First-principles data

According to r²SCAN, Pb3SnS2Te2 in P4/mmm has an a of 4.430 Å, a lattice parameter c of 12.48 Å, a crystal density of 7.183 g/cm3 and a nearest-neighbor distance averaged over all atoms of 3.102 Å.

At the r²SCAN level, LaPb2TaO6 in C2/m (-2.4% equibiaxial strain in (001)) shows an a of 9.829 Å, a lattice parameter b of 5.762 Å, a lattice parameter c of 6.363 Å, a crystal density of 9.021 g/cm3, a nearest-neighbor distance averaged over all atoms of 2.112 Å and a d_min(Ta–first shell) of 1.966 Å.

According to PBE+D3(BJ), ordered W0.5Mo0.5S1.5Se0.5 in P3m1 has an a of 3.181 Å, a lattice parameter c of 12.27 Å, a crystal density of 7.025 g/cm3, a nearest-neighbor distance averaged over all atoms of 2.425 Å, a d_min(S–first shell) of 2.397 Å and a distance from sulfur to the furthest atom in its first coordination sphere of 2.414 Å.

According to GGA-PBE, AlH3 in R-3c (-2.4% biaxial strain in the (0001) plane) (remark: doubtful) has an a of 4.383 Å. In the lab, unstrained AlH3 (α, R-3c) shows a = 4.449, c = 11.804 Å.

At the GGA-PBEsol level, CoNi3Si8 in Cmmm (-0.5% biaxial strain in the (001) plane) shows an a of 7.532 Å, a lattice parameter b of 10.64 Å, a lattice parameter c of 3.805 Å, a crystal density of 5.005 g/cm3, a nearest-neighbor distance averaged over all atoms of 2.295 Å and a d_min(Ni–first shell) of 2.303 Å.

At the r²SCAN level, YInAlN3 in Imm2 shows an a of 3.189 Å, a lattice parameter b of 4.693 Å, a lattice parameter c of 9.600 Å, a crystal density of 6.304 g/cm3, a nearest-neighbor distance averaged over all atoms of 2.177 Å and a d_min(N–first shell) of 2.108 Å.

According to GGA-PBEsol, GaAlP2 in R3m has an a of 3.838 Å, a lattice parameter c of 19.32 Å, a crystal density of 3.206 g/cm3, a nearest-neighbor distance averaged over all atoms of 2.295 Å, a d_min(Al–first shell) of 2.377 Å and a distance from aluminum to the furthest atom in its first coordination sphere of 2.507 Å.

At the GGA-PBE level, a sheet of NbW2S5Se (+3% uniaxial strain along a shortest lattice vector) shows an a of 3.371 Å, a lattice parameter b of 16.88 Å, a nearest-neighbor distance averaged over all atoms of 2.435 Å, a vertical distance between the top and bottom atoms of 3.270 Å, a d_min(S–first shell) of 2.401 Å and a distance from sulfur to the furthest atom in its first coordination sphere of 2.475 Å.

At the GGA-PBE level, Rb2S3 in Cmc2_1 (+1% equibiaxial strain in (100)) shows an a of 7.514 Å, a lattice parameter b of 10.80 Å, a lattice parameter c of 8.019 Å, a crystal density of 2.726 g/cm3, a nearest-neighbor distance averaged over all atoms of 2.595 Å and a d_min(Rb–first shell) of 3.286 Å. When Rb2S3 (Cmc21) is measured, a = 7.513, b = 10.375, c = 7.769 Å (diffraction, on the paper's own axes). When unstrained Rb2S3 (Cmc21) is measured, the density is 2.68 g/cm³.

At the GGA-PBE level, Ni in Fm-3m (+2.4% biaxial strain in the (111) plane) shows an a of 3.557 Å, a crystal density of 8.673 g/cm3, a nearest-neighbor distance averaged over all atoms of 2.483 Å, a d_min(Ni–first shell) of 2.483 Å, a distance from nickel to the furthest atom in its first coordination sphere of 2.546 Å and a strain perpendicular to the (111) plane of -1.413 %. Experiment gives unstrained Ni (fcc, Fm-3m) a = 3.524 Å and a density of 8.9 g/cm³ (298 K).

According to GGA-PBE, Ti2TaNbN4 in P2/m (at 12 GPa) has an a of 5.231 Å, a lattice parameter b of 3.015 Å, a lattice parameter c of 5.277 Å, a crystal density of 8.997 g/cm3, a nearest-neighbor distance averaged over all atoms of 2.120 Å and a d_min(Nb–first shell) of 2.185 Å.

According to GGA-PBEsol, CdCrSe2 in R3m has an a of 4.152 Å, a lattice parameter c of 20.59 Å, a crystal density of 5.225 g/cm3 and a nearest-neighbor distance averaged over all atoms of 2.517 Å.